{"compound": "intermetallic Ca4PdAu2Ag", "space_group": "R-3m", "system": "(11-20) facet, 10.1 Å film", "method": "DFT-r2SCAN", "work function φ [eV]": 2.79}
{"compound": "intermetallic Ti4TaRu", "space_group": "C2/m", "system": "(010) facet, 8.9 Å film", "method": "r2SCAN+D3(BJ)+SOC", "remark": "doubtful: it includes the strain energy of another functional's geometry", "specific surface energy [J/m^2]": 2.62}
{"compound": "intermetallic Ti5V7", "space_group": "P-3m1", "system": "Zr at the Ti position (Zr_Ti) (next to 6 V), 1 in 15", "method": "HISS", "N(E) within ~0.4 eV of E_F [states/eV per atom]": 1.123}
{"compound": "B2 PdCu", "method": "r2SCAN+SOC", "average volume per atom [Å³ per atom]": 13.2, "measured": "volume 13.34 Å³/atom (diffraction)"}
{"compound": "magnesium aluminum selenide (Mg3Al2Se6)", "space_group": "R3", "system": "neutral Al-on-Mg antisite (Al_Mg), 33-atom cell, from the pure elements", "method": "DFT-PBEsol", "remark": "doubtful", "defect formation enthalpy ΔH_f [eV]": 2.16}
{"compound": "As2 Ga7 P1 Sb4", "space_group": "Cm", "system": "Se at the As position (Se_As) (site 2 of 2), 1 in 6", "method": "SOGGA", "remark": "doubtful: it includes the strain energy of another functional's geometry", "energy of substitution [eV]": 0.01}
{"compound": "Li2 Mg1 Se4 Si1", "space_group": "I-42m", "method": "TASK", "harmonic average of the effective mass of holes over crystal directions [mₑ]": 1.334}
{"compound": "intermetallic Ir2ZnAl", "space_group": "P4/mmm", "method": "DFT-HSE06", "N(E) within ~0.4 eV of E_F [states/eV per atom]": 0.188}